Calculated properties

[PBEsol] rutile-type TiO2–SnO2 superlattice with (001) interfaces, 1 and 3 cation planes in turn, stress-free, space group Cmmm, the ideal rutile cell's axes a ≤ b (remark: not checked against measurements): lattice parameter a = 4.722 Å, b lattice parameter = 4.722 Å, lattice constant c = 3.153 Å, cell volume divided by the number of formula units = 35.16 Å3, largest absolute difference between a cell angle and 90° = 0.1 deg
[r²SCAN] zinc-blende-type Ga0.75Sc0.25N alloyed with Al at a cation fraction of 8.33%, zero pressure, one Ga32Sc12Al4N48 SQS: lattice parameter a = 4.582 Å
[r²SCAN+rVV10] perovskite LaAlO3, (110) film at +2% biaxial strain, space group C2/c, pseudocubic axes a ≤ b (remark: not checked against measurements): lattice parameter a = 3.799 Å, b lattice parameter = 3.799 Å, lattice constant c = 3.856 Å, cell volume divided by the number of formula units = 55.63 Å3, mean octahedron–anion–octahedron bond angle = 168.7 deg, largest absolute difference between a cell angle and 90° = 1.7 deg
[r²SCAN+rVV10] Mg+Zr co-substituted AlN in the zinc blende structure (cation site fractions: Mg 8.33%, Zr 8.33%), zero pressure, one Al40Mg4Zr4N48 SQS (remark: not checked against measurements): lattice parameter a = 4.443 Å
[r²SCAN+rVV10] Zn+Nb co-substituted GaN in the zinc blende structure (cation site fractions: Zn 33.3%, Nb 16.7%), zero pressure, one Ga24Zn16Nb8N48 SQS (remark: not checked against measurements): lattice parameter a = 4.578 Å
[LDA] Be-doped rocksalt ZnO with 4.17% of the cation sites substituted, zero pressure, one Zn46Be2O48 SQS (remark: not checked against measurements): lattice parameter a = 4.207 Å
[r²SCAN+rVV10] wz-Al0.75Sc0.25N with Zr and compensating vacancies on 6.25% and 2.08% of the cation lattice sites, respectively, (0001) film, +1% biaxial strain, one Al32Sc12Zr3N48 SQS (remark: not checked against measurements): lattice parameter a = 3.308 Å, c = 4.874 Å
[LDA] Al0.75Sc0.25N:Ga (16.7 cat%), layered hexagonal structure with the layers fixed flat, on a wurtzite-phase (0001) template at +1% epitaxial strain, single quasirandom Al28Sc12Ga8N48 supercell (remark: not checked against measurements): lattice parameter a = 3.239 Å, c = 4.446 Å
[r²SCAN+rVV10] tungsten-doped TiO2 (anatase) with titanium vacancies (Ti sites per 8 f.u.: 2 substituted, 1 empty), stress-free P2 structure, lowest-energy arrangement identified, parent anatase axes, a ≤ b (remark: not checked against measurements): lattice parameter a = 3.822 Å, b lattice parameter = 3.822 Å, lattice constant c = 9.328 Å, cell volume divided by the number of formula units = 34.05 Å3, largest absolute difference between a cell angle and 90° = 0.9 deg
[HSE06] wurtzite GaN with Li on 4.17% of the cation sites and Nb on 4.17% of the cation sites, stress-free, one quasi-random Ga44Li2Nb2N48 cell (remark: not checked against measurements): lattice parameter a = 3.201 Å, c = 5.182 Å
[LDA] wurtzite Al0.75Sc0.25N with Zn on 2.08% of the cation sites and Si on 2.08% of the cation sites, stress-free, one quasi-random Al34Sc12SiZnN48 cell (remark: not checked against measurements): lattice parameter a = 3.197 Å, c = 4.958 Å
[r²SCAN] Al2LaPd2 in P4/nmm: lattice parameter a = 4.427 Å, lattice constant c = 10.073 Å [measured: a = 4.439, c = 9.915 Å (tetragonal CaBe2Ge2 type, powder X-ray diffraction)]
[PBEsol] Mg-doped ZnO in the planar-constrained layered hexagonal phase (25% overall cation substitution, dopants only in every other (0001) plane), Zn36Mg12O48 cell at its equilibrium lattice parameters (remark: not checked against measurements): lattice parameter a = 3.442 Å, c = 4.374 Å
[r²SCAN+rVV10] layered hexagonal GaN co-doped with 12.5 cat% Li and 12.5 cat% Nb, held flat, zero pressure, one Ga36Li6Nb6N48 SQS (remark: not checked against measurements): lattice parameter a = 3.347 Å, c = 4.656 Å
[LDA] gallium-doped Hf0.5Zr0.5O2 in the polar Pca2_1 phase, Ga on 6.25% of cation sites with compensating V_O on 1.56% of O sites, (111) film, 0% biaxial strain, one Hf15Zr15Ga2O63 SQS (remark: not checked against measurements): lattice parameter a = 5.185 Å, unit-cell parameter b = 4.987 Å, c = 5.006 Å
[r²SCAN+rVV10] Al,Si-codoped polar orthorhombic (Pca2_1) HfO2 with Al on 6.25% and Si on 3.12% of the cation sites and compensating vacancies on 1.56% of the O sites, zero pressure, one Hf29Al2SiO63 SQS (remark: not checked against measurements): lattice parameter a = 5.230 Å, unit-cell parameter b = 4.972 Å, c = 5.022 Å